Computed values

compound & space group & case & theory & remark & result & expt. \\
\hline
HfTiSe4 & - & sheet, +4% uniaxial strain along a shortest lattice vector & LDA & - & calculated band gap 0.00 eV & - \\
Zr$_3$Te$_2$S & R32 & (0001) biaxial strain, ε$_∥$ = +1.6%, ε$_⊥$ = 0 & GGA-PBE & - & average nearest-neighbour interatomic distance 2.834 Å; distance from zirconium to the closest atom in its first coordination shell 2.814 Å; d$_{max}$ from Zr to its first coordination shell 2.912 Å & - \\
CdZnSeTe & R3m & +1.6% biaxial strain in the (0001) plane & PET-MAD-S 1.6 (machine-learned potential) & - & mean atomic volume 29.3 A^3/atom & - \\
c-boron phosphide & - & +1.6% isotropic strain within the (001) plane & GW (G0W0@PBE) & - & calculated minimum direct band gap 4.008 eV & BP (F-43m): smallest direct gap = 4.25 eV (film, photo- and electroreflectance) \\
Hf$_2$ZrCN & R3m & -1.5% isotropic strain within the (0001) plane & PET-MAD-S 1.6 (machine-learned potential) & - & mean atomic volume 14.4 A^3/atom & - \\
Sb4SSe2Te3 & Cm & -2% biaxial strain in the (001) plane & PET-OMAD-S+D3(BJ) (machine-learned potential) & - & ΔE vs. the undeformed cell 3.432 meV/atom; average of the two in-plane principal stresses (tension taken as positive) -1.036 GPa & - \\
YCo3AlSi & P-6m2 & - & MACE-MPA-0 (machine-learned potential) & - & relative energy vs. P63/mmc ordering -12.42 meV/atom & - \\
Cs$_2$Ni$_3$CrF$_{12}$ & R-3m & - & r²SCAN & - & highest spin magnetic moment among all atomic sites 2.830 Bohr magnetons & - \\
Ba$_2$SrTi$_3$O$_9$ & P4/mmm & - & GGA-PBE & - & calculated band gap 1.79 eV & - \\
CoCu & R-3m & - & PET-OMat-S (machine-learned potential) & without LO-TO splitting & maximum zone-center phonon frequency (no LO-TO splitting) 270 cm^-1 & - \\
Pb3S2Se & P-3m1 & +1.6% biaxial strain in the (0001) plane, other dimensions held & LDA & - & ΔE vs. the undeformed cell 5.195 meV/atom; average of the two in-plane principal stresses (tension taken as positive) 2.046 GPa & - \\
Sc$_3$InN$_4$ & C2/m & - & GGA-PBEsol & - & theoretical density 5.524 g/cc; average nearest-neighbour interatomic distance 2.217 Å; a-axis lattice constant 10.55 Å; unit-cell parameter b 3.201 Å; lattice parameter c 5.524 Å; angle β between the conventional lattice vectors a and c 99.72 deg & - \\
In$_4$C$_2$Ge & R3m & - & LDA & - & mean atomic volume 19.6 A^3/atom & - \\
TaNbO$_5$ & P2/m & - & HSE06@PBE & - & calculated band gap 4.59 eV & - \\
α-tungsten trioxide & P4/ncc & (100) biaxial strain, ε$_∥$ = +3%, ε$_⊥$ = 0 & GGA-PBE & - & ΔE vs. the undeformed cell 15.48 meV/atom; average of the two in-plane principal stresses (tension taken as positive) 6.682 GPa & - \\
CuMgSe$_2$ & R3m & +1% [0001] uniaxial strain & GGA-PBEsol & - & a-axis lattice constant 3.970 Å; lattice parameter c 20.12 Å; theoretical density 4.459 g/cc; average nearest-neighbour interatomic distance 2.421 Å; distance from copper to the closest atom in its first coordination shell 2.389 Å; d$_{max}$ from Cu to its first coordination shell 2.394 Å & - \\
NaScSe$_2$ & I4$_1$/amd & - & GGA-PBE & - & E$_{form}$ -1.50 eV/atom & - \\
Hf$_3$TiAl$_2$C$_2$ & P3m1 & -0.75% isotropic strain within the (10-10) plane & GGA-PBEsol & - & DOS within ~0.2 eV of E$_F$ 0.318 states/eV per atom; ΔE vs. the undeformed cell 1.937 meV/atom; average of the two in-plane principal stresses (tension taken as positive) -2.492 GPa & - \\
Ba$_2$ZrPbO$_6$ & Fm-3m & - & revTPSS & doubtful & hole effective mass m$_h$* harmonically averaged over directions 1.214 m0 & - \\
SnGe$_3$ & P3m1 & - & SevenNet-l3i5 (machine-learned potential) & - & E$_{form}$ 0.03 eV/atom & - \\
ZrNbCN & P4/mmm & -1.5% [001] uniaxial strain & GGA-PBEsol & - & mean lateral strain ε$_{lat}$ 0.222 % & - \\
SnSi$_5$C$_6$ & P3m1 & - & PET-OMat-S (machine-learned potential) & - & elastic stiffness c44 134.7 GPa & - \\
Fe$_2$Ga & Cmmm & P = 6 GPa & GGA-PBEsol & - & total magnetic moment per atom 0.00 μB per atom & - \\
BaBiSe$_2$Br & I4mm & - & SevenNet-l3i5 (machine-learned potential) & doubtful: it relaxed to a cell whose proportions differ from the given one's by over 8% & mean atomic volume 42.3 A^3/atom & - \\